{"formula": "Cs2NaAsS4", "sg": "C2/m", "xc": "r2SCAN+rVV10", "d_NN(As–S) [Å]": 2.15, "d_NN(Na–S) [Å]": 2.75, "d_NN(Cs–S) [Å]": 3.50}
{"formula": "Be₁₃Tb", "sg": "Fm3̄c, #226", "xc": "r²SCAN", "real part ε_1 of the complex permittivity for 633 nm light": 3.4, "ε_2 at 633 nm": 17}
{"formula": "Zn₇IrSr₂", "sg": "P4̄m2, #115", "xc": "r²SCAN", "Fermi-level DOS projected onto Sr 4d orbitals (per eV per Sr atom)": 0.72, "Fermi-level DOS projected onto Ir 5d orbitals (per eV per Ir atom)": 0.69, "Fermi-level DOS projected onto Zn 3d orbitals (per eV per Zn atom)": 0.010}
{"formula": "normal spinel lithium tetrachlorozincate", "xc": "r2SCAN + spin-orbit coupling", "r2SCAN+SOC band gap [eV]": 4.92}
{"formula": "AlHf₄P", "sg": "I422, #97", "xc": "r²SCAN", "avg. Bader vol. (Hf) [Å3]": 18.2, "avg. Bader vol. (Al) [Å3]": 17.3, "avg. Bader vol. (P) [Å3]": 22.5}
{"formula": "C₂₆H₂₆O₈", "sg": "P1̄, #2", "xc": "r2SCAN+rVV10", "C45 [GPa]": -1.7, "C46 [GPa]": 3.0, "C56 [GPa]": 0.4}
{"formula": "ZnCo₂Si", "sg": "Fm3̄m, #225", "xc": "r²SCAN", "cell volume per atom [Å3/atom]": 10.8}
{"formula": "Hf2MnPd", "sg": "Fm-3m", "xc": "r²SCAN", "density of states at the Fermi level [per eV per atom]": 0.93}
{"formula": "C₂₈H₂₂Cd₃O₂₀P₄", "sg": "P1̄, #2", "xc": "r2SCAN+rVV10 shifted to the HSE06 gap", "n (λ = 589 nm, E at 22° to b)": 1.63, "refractive index (589 nm, nearly ⊥ bc plane)": 1.83, "refractive index (589 nm, 24° from c)": 1.97}
{"formula": "AlCu₃Pd₄", "sg": "I4/mmm, #139", "xc": "r²SCAN", "palladium 4d occupation number per atom": 9.4, "barycentre of the filled part of the Pd 4d band referenced to the Fermi energy [eV]": -3.32, "copper 3d occupation number per atom": 9.8, "barycentre of the filled part of the Cu 3d band referenced to the Fermi energy [eV]": -2.37, "aluminum 3p occupation number per atom": 2.1, "barycentre of the filled part of the Al 3p band referenced to the Fermi energy [eV]": -4.27}
{"formula": "SnInZr₄", "sg": "P4/mcc, #124", "case": "119Sn Mössbauer spectrum", "xc": "r²SCAN", "Sn isomer shift relative to CaSnO₃ or SnO₂ [mm/s]": 1.72, "Sn Mössbauer ΔE_Q [mm/s]": -1.58, "principal EFG component V_zz at the Sn site [×10²¹ V/m²]": 19.0, "EFG asymmetry parameter η at the Sn site": 0.00}
{"formula": "NbY₄N₅", "sg": "I4, #79", "xc": "r²SCAN", "formation energy per atom [eV/atom]": -1.76}
{"formula": "CoWNb", "sg": "Fddd, #70", "xc": "r²SCAN", "reflectance at 450 nm [%]": 57, "reflectance at 550 nm [%]": 58, "reflectance at 633 nm [%]": 59, "reflectance at 650 nm [%]": 59}
{"formula": "6R-calcium disilicide", "sg": "R3̄m, #166", "xc": "r²SCAN", "density of states at the Fermi level [per eV per atom]": 0.15}
{"formula": "Al₄Au₃Ba₂Si", "sg": "P4̄m2, #115", "xc": "r²SCAN", "principal EFG component V_zz at the Ba site [×10²¹ V/m²]": -4.19, "EFG asymmetry parameter η at the Ba site": 1, "absolute value of the nuclear quadrupole coupling constant of barium [MHz]": 23.9, "highest Ba NQR frequency [MHz]": 13.8, "principal EFG component V_zz at the Si site [×10²¹ V/m²]": -4.38, "EFG asymmetry parameter η at the Si site": 0.00}
{"formula": "U₂HgI₆", "sg": "P3̄1m, #162", "xc": "r2SCAN+rVV10", "absolute value of the spin moment μ_S at the U site (SOC included) [μB]": 2.69, "net spin moment μ_S from a spin-orbit calculation [μB per formula unit]": 5.79}
{"formula": "tondiite Cu₃MgO₆H₆Cl₂", "xc": "HSE", "maximum absolute local magnetic moment on Cu (atomic-sphere integration) [μB]": 0.77}
{"formula": "La₃Ge₅", "sg": "Cmcm, #63", "xc": "r²SCAN", "Ge–Ge nearest-neighbor distance [Å]": 2.66, "d_NN(La–Ge) [Å]": 3.04}
{"formula": "Ba3Cu3Sc3InO12", "sg": "I222", "xc": "r2SCAN+U", "absolute difference between majority- and minority-spin VBM energies [eV]": 0.69, "CBM offset between the two spin channels [eV]": 1.58}
{"formula": "GaPdNb", "sg": "I4mm, #107", "xc": "r²SCAN", "unscreened free-carrier plasma energy ħω_p [eV]": 4.56, "minimum unscreened ħω_p over polarizations [eV]": 3.98, "energy of the lowest plasmon mode [eV]": 16.39, "onset of interband transitions [eV]": 0.36, "solar absorptance of an opaque sample [%]": 44, "daylight transmission at 10 nm thickness [%]": 22}
{"formula": "CrSbS₂", "sg": "Pc, #7", "xc": "r2SCAN+rVV10", "intraband plasma frequency [eV]": 4.28, "RMS Fermi velocity [×10⁵ m/s]": 10.2, "interconnect figure of merit ρλ [×10⁻¹⁶ Ω m²]": 28.9, "ω_p,min [eV]": 0.73, "largest principal value of ω_p [eV]": 5.44, "ρλ along the most favorable axis [×10⁻¹⁶ Ω m²]": 19.4}
{"formula": "In₂AgLiS₄", "sg": "I4̄, #82", "xc": "r2SCAN + spin-orbit coupling", "r2SCAN+SOC band gap [eV]": 1.73}
{"formula": "AlCo₂B₂", "sg": "Cmmm, #65", "xc": "r²SCAN", "total magnetic moment per atom [μB/atom]": 0.00}
{"formula": "CaLa6Te8", "sg": "Fm-3m", "xc": "r2SCAN+rVV10", "cell volume per atom [Å3/atom]": 35.6}
{"formula": "Sc₆Ge₂SbTe₃", "sg": "C2/m, #12", "case": "121Sb Mössbauer spectrum", "xc": "r²SCAN", "Sb isomer shift relative to InSb [mm/s]": 1.44, "Sb Mössbauer quadrupole coupling constant e²qQ [mm/s]": -0.51, "principal EFG component V_zz at the Sb site [×10²¹ V/m²]": 1.17, "EFG asymmetry parameter η at the Sb site": 0.33}
{"formula": "C₁₆H₂₄N₆O₂₂", "sg": "P1̄, #2", "xc": "r2SCAN+rVV10 shifted to the HSE06 gap", "principal refractive index at 589 nm (23° from a)": 1.55, "n (λ = 589 nm, E at 14° to b)": 1.78, "refractive index (589 nm, 28° from c)": 1.85}
{"formula": "manganese niobate", "sg": "C2/m, #12", "xc": "r2SCAN+U", "cell volume per atom [Å3/atom]": 12.7, "measured": "MnNb2O6 (Pbcn): volume = 11.73 Å³/atom (diffraction)"}
{"formula": "ZnAu₃La₂", "sg": "Fmmm, #69", "xc": "r²SCAN", "d_NN(Au–Zn) [Å]": 2.58, "d_NN(La–Au) [Å]": 3.25}
{"formula": "Ga₇Mg₁₂Ba₂", "sg": "P3̄, #147", "xc": "r²SCAN", "worst-axis ρ_0λ [×10⁻¹⁶ Ω m²]": 34.4}
{"formula": "PtTi₂", "sg": "I4/mmm, #139", "xc": "r²SCAN", "cell volume per atom [Å3/atom]": 15.9}
{"formula": "ZnRhNiV", "sg": "P4mm, #99", "xc": "r²SCAN", "average Bader charge of V [e]": 1.12, "average Bader charge of Ni [e]": -0.53, "average Bader charge of Rh [e]": -0.85, "average Bader charge of Zn [e]": 0.27}
{"formula": "BaRh₂P₄O₁₄", "sg": "P1̄, #2", "xc": "HSE", "calculated VBM–CBM gap [eV]": 3.76}